First-principles data

ordered GaSb₀.₂₅As₀.₇₅ (P4̄3m, No. 215) was studied in r²SCAN+D3(BJ) (remark: doubtful: it includes the strain energy of another functional's geometry), where its GaAs–GaSb mixing energy (F4̄3m endmembers as reference) equals 27.20 meV atom⁻¹. A nanosheet of 1T'-MoTe₂ (2-layer-thick film) was studied in PBE+D3(BJ), where its E_vac − EF equals 4.43 eV. Measurements on MoTe2 (1T' (monoclinic), P21/m) find a work function of 4.5 eV (film, UPS).